Calculated properties

ZrNbCN [R3m, No. 160], under biaxial strain of +1% in the (0001) plane
functional: MS2
density of states within about 0.2 eV of the Fermi level: 0.330 states/eV per atom
mean Fermi velocity: 6.791 10⁵ m/s

W
functional: DFT-PBE
density of states within about 0.2 eV of the Fermi level: 0.454 states/eV per atom
mean Fermi velocity: 8.259 10⁵ m/s
shear modulus (Hill average): 151.8 GPa
Young's modulus (Hill average): 391.0 GPa
elastic constant C11: 520.8 GPa
elastic constant C12: 199.7 GPa
experiment: shear modulus = 160.6 GPa (bcc), Young's modulus = 387 GPa (bcc alpha-W, surface Brillouin spectroscopy), C11 = 502 GPa (single crystal, 298 K), C12 = 204 GPa (bcc, 298 K)